In the lab, Al4C3 (R-3m) shows a highest zone-centre phonon of 864 cm⁻¹ (the highest of six Raman-active modes, at room temperature, by Raman spectroscopy, on a powder). We ran revPBE on rhombohedral Al4C3 [R-3m] (remark: without LO-TO splitting) and found that its highest zone-center phonon frequency is 845 cm⁻¹.

We ran GGA-PBEsol on PdFe<sub>3</sub>Na<sub>3</sub>O<sub>8</sub> [R-3m] (remark: not the ground state; doubtful: the cells may be in different spin or electronic states, so their differences needn't come from the stated change) and found that its density is 4.625 g/cm³, its mean distance to the nearest neighbour is 2.090 Å, its lattice constant a is 6.004 Å, its lattice constant c is 16.25 Å and its mean distance from the Pd site to its 6 nearest neighbours is 2.007 Å.

When gamma-AlTi [P4/mmm] is calculated with GGA-PBE, the lowest optical phonon at the zone centre (negative if imaginary) is 262.9 cm⁻¹.

We ran r²SCAN on Ge<sub>5</sub>C<sub>3</sub> [P3m1] (under an applied pressure of 8 GPa) and found that its change in volume is -6.950 %.

When a sheet of SnO is calculated with WC, the ionization potential is 5.48 eV.

When CoFe<sub>7</sub> [Im-3m] is calculated with LDA, the formation energy is 0.01 eV per atom.

We ran GGA-PBEsol on Pd<sub>4</sub>PtCo<sub>4</sub>Fe<sub>3</sub> [Pmm2] and found that its lattice constant a is 3.709 Å, its lattice constant b is 3.713 Å, its lattice constant c is 10.97 Å, its density is 11.25 g/cm³, its mean distance to the nearest neighbour is 2.583 Å and its shortest distance from Pd to its first shell of neighbours is 2.544 Å.

When CuAu-ordered Ga<sub>0.5</sub>Al<sub>0.5</sub>As ((001) plane strained biaxially by -1.5%, remaining dimensions unchanged) is calculated with LDA, the mean electron effective mass is 0.15 electron masses.

When Ta<sub>2</sub>ScYO<sub>8</sub> [P2] (+1.6% [010] uniaxial strain) is calculated with GGA-PBEsol, the longest distance from Y to its first shell of neighbours is 2.326 Å and the mean transverse strain is -0.362 %.

When Mo2SeTe3 [P3m1] (-2% uniaxial strain along [0001]) is calculated with HSE06@PBE, the calculated band gap is 0.91 eV.

When Cd<sub>2</sub>BaSb<sub>2</sub> [P-3m1] is calculated with PET-OMAD-S (machine-learned potential), the bulk modulus is 40 GPa.

When Al<sub>2</sub>GaAs<sub>3</sub> [I-4m2] is calculated with r²SCAN, the calculated smallest direct gap is 1.742 eV.

When SnTiPb<sub>2</sub>O<sub>6</sub> [P4mm] (-2% [110] uniaxial strain) is calculated with LDA (remark: doubtful: it relaxed to a cell whose proportions differ from the given one's by over 8%), the energy relative to the unstrained cell is 0.846 meV/atom and the uniaxial stress, positive in tension is -0.954 GPa.

We ran SevenNet-0+D3(BJ) (machine-learned potential) on WSSe [P-6m2] ((0001) plane strained biaxially by -3%) and found that its volume is 18.0 Å³ per atom.

We ran CHGNet 0.3.0 (machine-learned potential) on NbTiZrN<sub>3</sub> [Imm2] ((001) plane strained biaxially by -1.6%) and found that its energy relative to the unstrained cell is 3.713 meV/atom and its mean in-plane stress, positive in tension is -3.602 GPa.

When ordered Ta<sub>0.5</sub>Nb<sub>0.5</sub>Co<sub>3</sub> [P4/mmm] ((100) plane strained biaxially by -1.2%) is calculated with GGA-PBE, the volume is 11.8 Å³ per atom.

We ran GGA-PBE on TiSiO<sub>4</sub> [Cmmm] ((001) plane strained biaxially by +1%, remaining dimensions unchanged) and found that its mean distance to the nearest neighbour is 1.850 Å, its shortest distance from Ti to its first shell of neighbours is 1.929 Å and its longest distance from Ti to its first shell of neighbours is 2.047 Å.

When a sheet of SbNbTe4 (+3% uniaxial strain in its plane, at right angles to a shortest lattice vector) is calculated with GGA-PBEsol (remark: doubtful), the energy relative to the unstrained cell is 3.802 meV/atom.

When Ga<sub>2</sub>InN<sub>3</sub> [Cm] is calculated with GGA-PBE, the lattice constant a is 12.33 Å, the lattice constant b is 3.324 Å, the lattice constant c is 7.921 Å, the density is 6.275 g/cm³, the mean distance to the nearest neighbour is 1.999 Å and the β of the conventional cell is 105.0 °.

We ran RPBE on ordered Hf<sub>0.5</sub>Ti<sub>0.5</sub>O<sub>2</sub> [I-4m2] (+1% [001] uniaxial strain) and found that its volume is 13.4 Å³ per atom.

When AgInSn [F-43m] is calculated with GGA-PBEsol, the volume is 25.5 Å³ per atom.

We ran LDA on Zn<sub>3</sub>Cd<sub>2</sub>MgO<sub>6</sub> [P3m1] ((0001) plane strained biaxially by -1%) and found that its lattice constant a is 3.239 Å, its lattice constant c is 16.41 Å, its density is 6.028 g/cm³, its mean distance to the nearest neighbour is 1.959 Å, its longest distance from O to its first shell of neighbours is 2.156 Å and its strain normal to the (0001) plane is 0.959 %.

We ran RPBE on In2GaAlS6 [R3] and found that its hole mass (harmonic mean over directions) is 0.709 m_e.

We ran MACE-MPA-0 (machine-learned potential) on Ga<sub>6</sub>VNb [C2/m] (applied [100]–[010] shear of +2.25%) and found that its energy relative to the unstrained cell is 1.911 meV/atom and its shear stress is 1.774 GPa.

We ran optB88-vdW on Rh2NiCu [Cm] (-1.5% uniaxial strain along [100]) and found that its density of states within about 0.2 eV of the Fermi level is 1.373 states/eV per atom and its mean Fermi velocity is 2.107 10⁵ m/s.

When VZrSi<sub>2</sub> [Pmmm] is calculated with GGA-PBEsol, the density of states within about 0.2 eV of the Fermi level is 0.734 states/eV per atom and the mean Fermi velocity is 3.793 10⁵ m/s.

We ran GGA-PBEsol on CrScH<sub>2</sub> [Pmmm] (+2% [001] uniaxial strain) and found that its volume is 10.1 Å³ per atom.

We ran revPBE+D3(BJ) on CdHgSeTe [Pmm2] (-1% biaxial strain in the (001) plane) and found that its energy relative to the unstrained cell is 0.626 meV/atom and its mean in-plane stress, positive in tension is -0.324 GPa.

When Mo<sub>6</sub>WC<sub>7</sub> [Cm] is calculated with GGA-PBE, the calculated band gap is 0.00 eV.

When NbTi<sub>5</sub>N<sub>6</sub> [P-3m1] is calculated with LDA, the density of states within about 0.4 eV of the Fermi level is 0.400 states/eV per atom.

Experiment gives Pd (Fm-3m) a volume of 14.75 Å³/atom (diffraction). We ran SevenNet-0 (machine-learned potential) on hexagonal close-packed Pd and found that its volume is 15.5 Å³ per atom.

We ran r²SCAN on TaWMoN3 [R3] (-0.75% biaxial strain in the (0001) plane) and found that its density of states within about 0.2 eV of the Fermi level is 0.470 states/eV per atom, its energy relative to the unstrained cell is 2.667 meV/atom and its mean in-plane stress, positive in tension is -5.535 GPa.